Calculated properties

Task: estimate the DFT (PBEsol) result for the Rh-Ni-Cu-Al compound RhNi2Cu2Al5 (Cm, #8).
Answer: computed band gap E_g 0.0 eV

Q: What does GLLB-SC give for ordered MoS1.5Te0.5 (P3m1, #156) (-4.5% biaxial strain in the (0001) plane)?
A: The harmonic mean of the directional hole effective masses is 0.793 m_e.

Q: What does HSE06 hybrid DFT give for Cs2CaH2Cl2 (P4/mmm, #123)?
A: The computed lowest direct bandgap is 5.048 eV.

Task: estimate the MACE-MPA-0 (machine-learned potential) result for GeZrO4 (Pc) (remark: without LO-TO splitting).
Answer: highest-frequency Γ mode without LO–TO splitting 722 cm⁻¹
In experiments on GeZrO4 (I41/a), the highest zone-centre phonon is 802 cm⁻¹ (powder, Raman spectroscopy).

Q: What does DFT (PBEsol) give for ScTiO3 (scandium titanium oxide) (R-3c, #167)?
A: The net magnetization is 0.2 μ_B/atom.

Task: estimate the DFT (PBE) result for wurtzite ZnO (P63mc).
Answer: E_f -1.4 eV/atom
Measurements on ZnO (P63mc) find a formation enthalpy of -348.3 kJ/mol (zincite, 298 K).

Q: What does PET-OMat-S (machine-learned potential) give for ordered Ga0.2Sc0.8N (I4/m, #87)?
A: The Voigt–Reuss–Hill shear modulus is 126.5 GPa, the polycrystalline Young's modulus (Hill) is 311.0 GPa, the C11 is 342.3 GPa, the C12 is 123.0 GPa, the C13 is 112.5 GPa and the C33 is 341.4 GPa.

Task: estimate the DFT (PBE) result for Y2Sc2GaN5 (yttrium scandium gallium nitride) (R3m, #160).
Answer: crystallographic density D_x 5.438 g/cm^3, avg. NN distance r_NN 2.299 angstrom, unit-cell parameter a 3.297 angstrom, unit-cell parameter c 39.65 angstrom and average nearest-neighbor distance at the 6-coordinate Ga site 2.240 angstrom